Compound  Symmetry  Case  expt.  Functional  Remark  Computed E$_{gap}$ [eV]
ordered TiS$_{0.25}$Te$_{1.75}$  Pm  -  -  rev-vdW-DF2  -  0.00
Sn3GeO8  I-42m  -  -  HSE03  -  2.40
InGa3O6  Cm  -3% biaxial strain in the (010) plane  (In0.25Ga0.75)2O3 (alloy): band gap = 4.55 eV (film)  B3LYP  -  3.86
fluorite CdF2  Fm-3m  +2% biaxial strain in the (111) plane, other dimensions held  unstrained CdF2 (Fm-3m): optical gap = 8.0 eV (reflection spectroscopy)  GW (G0W0 from PBE)  -  5.10
Cu$_{4}$Al$_{3}$ intermetallic  C2/m  -  Cu4Al3 (monoclinic): band gap = 0 eV (metallic, no gap)  DFT (PBEsol)  -  0.00
tin cadmium sulfide (SnCdS$_{2}$)  P-6m2  keeping the SnHgS$_{2}$ lattice  -  rev-vdW-DF2  -  0.24
PbSi$_{2}$Ge$_{3}$  P3m1  (0001) plane strained biaxially by +2.25%  -  DFT (PBEsol)  -  0.00
ordered InSe$_{0.5}$S$_{0.5}$  P3m1  external pressure of 1.5 GPa  -  HSE06@PBE  -  1.21
In2NAs  Pmm2  -  -  DFT-LDA  -  0.00
molybdenum vanadium selenide (MoV$_{3}$Se$_{8}$)  C2/m  -  -  HSEsol  -  0.00
TiSiC2  P3m1  +2% biaxial strain in the (0001) plane, other dimensions held  -  DFT (PBE)  -  1.15
In3Ga5TeSe7  Cm  -  -  SCAN  -  0.76
orthorhombic BaF2  Pnma  -  BaF2 (Fm-3m): band gap = 10.5 eV  HSE06@PBE  -  9.01
LaLiSb$_{2}$O$_{7}$  I-4m2  (001) plane strained biaxially by -1.5%  -  SCAN  -  0.93
BaPCl  Cc  (001) plane strained biaxially by -2%  -  GLLB-SC  -  1.85
BiLaSe$_{2}$Cl$_{2}$  P4mm  -  -  PBE+D3(BJ)  doubtful  0.87
Zr$_{3}$Al intermetallic  Pm-3n  -  Zr3Al (Pm-3m): band gap = 0 eV (a metal, no gap)  DFT (PBE)  -  0.00
3C-carborundum  F-43m  (001) plane strained biaxially by -3%  unstrained SiC (3C, F-43m): band gap = 2.39 eV (298 K)  GW (G0W0 from PBE)  -  1.94
wurtzite beryllium telluride  P6$_{3}$mc  -  BeTe (zinc blende, F-43m): band gap = 2.8 eV (300 K, indirect, optical reflection)  vdW-DF-C09  -  2.88
rock-salt LiBr  Fm-3m  at 1.5 GPa  LiBr (Fm-3m) at ambient pressure: optical gap = 7.2 eV (lowest absorption peak)  GW (G0W0 from PBE)  -  7.37
Al4P2AsSb  Pmm2  +1.5% uniaxial strain along [100], other dimensions held  -  PBE0@PBE  -  1.96
aluminum gallium tin oxide (AlGaSnO$_{5}$)  P2/m  -  -  PBE0@PBE  -  4.54
Hf3S4Se2  P3m1  -  -  B3LYP  -  1.65
cubic perovskite potassium zinc trifluoride  Pm-3m  -2.4% strain along [001], no Poisson relaxation  -  hybrid DFT (HSE06)  doubtful: the step to a band edge, which was taken from another method's bands, may not hold here  6.04